Computed values

La3Mg in Pm-3m
functional: LDA
remark: doubtful
density of states within about 0.2 eV of the Fermi level: 1.160 states/eV per atom

MnP-type nickel monosilicide in #62
functional: r2SCAN+rVV10
density of states within about 0.2 eV of the Fermi level: 0.245 states/eV per atom

Nb1 S2 Se2 W1 in #156
functional: optB88-vdW
density of states within about 0.2 eV of the Fermi level: 0.496 states/eV per atom
shear modulus (Hill average): 27.09 GPa
Young's modulus (Hill average): 69.02 GPa
elastic constant C11: 175.4 GPa
elastic constant C12: 51.23 GPa
elastic constant C13: 11.44 GPa

A15 Nb3Rh, biaxially strained by +1.6% in the (001) plane, cell otherwise fixed
functional: WC
density of states within about 0.2 eV of the Fermi level: 0.772 states/eV per atom

Hf1 S1 Te1, two-dimensional (2D) nanosheet, +0.5% in-plane biaxial strain
functional: LDA
remark: doubtful
density of states within about 0.2 eV of the Fermi level: 0.255 states/eV per atom

Al6 Cu2 Ru1 in #139, at a pressure of 4.5 GPa
functional: rev-vdW-DF2
density of states within about 0.2 eV of the Fermi level: 0.415 states/eV per atom

C3 Hf1 N1 Zr3 in #160
functional: AM05
density of states within about 0.2 eV of the Fermi level: 0.168 states/eV per atom

Zr2SSe2Te, sheet, +2% biaxial strain in its plane
functional: WC
remark: doubtful
density of states within about 0.2 eV of the Fermi level: 0.074 states/eV per atom

Cu1 In1 Sn1 in #107
functional: LDA
remark: doubtful
density of states within about 0.2 eV of the Fermi level: 0.471 states/eV per atom
mean Fermi velocity: 9.964 10⁵ m/s

AgAl in Pmmn
functional: PBEsol
density of states within about 0.2 eV of the Fermi level: 0.225 states/eV per atom
mean Fermi velocity: 9.408 10⁵ m/s

C1 Hf1 N1 Ta1 in #123
functional: WC
density of states within about 0.2 eV of the Fermi level: 0.309 states/eV per atom
mean Fermi velocity: 9.214 10⁵ m/s

zinc germanium nitride in #187, at a pressure of 0.5 GPa
functional: PBE+D3(BJ)
density of states within about 0.2 eV of the Fermi level: 0.396 states/eV per atom

rock-salt CrN in Fm-3m
functional: BLYP
remark: not the ground state
density of states within about 0.2 eV of the Fermi level: 1.013 states/eV per atom
mean Fermi velocity: 2.103 10⁵ m/s
spin polarisation near the Fermi level: 74.20 %
largest spin moment on one atom: 2.300 μB
measured: ordered moment 2.4 μB (for Cr, in the orthorhombic phase below the Néel point, by neutron diffraction)

Au2 Bi4 La1 Y1 in #99, [100] axis strained by +2%, remaining dimensions unchanged
functional: PBEsol
density of states within about 0.2 eV of the Fermi level: 0.425 states/eV per atom
energy relative to the unstrained cell: 2.875 meV/atom
uniaxial stress, positive in tension: 1.787 GPa

Ge2 Pd2 Sr1 in #139, lattice fixed to that of SrNi2Ge2
functional: PBEsol
density of states within about 0.2 eV of the Fermi level: 0.587 states/eV per atom
Drude plasma energy (mean over directions): 5.092 eV
Drude plasma energy (in the basal plane): 4.990 eV
Drude plasma energy (along c): 5.290 eV
resistivity times mean free path, ρλ (mean over directions): 10.98 10⁻¹⁶ Ω m²
resistivity times mean free path, ρλ (in the basal plane): 10.36 10⁻¹⁶ Ω m²

CaFe2P2 in I4/mmm
functional: r2SCAN
density of states within about 0.2 eV of the Fermi level: 0.365 states/eV per atom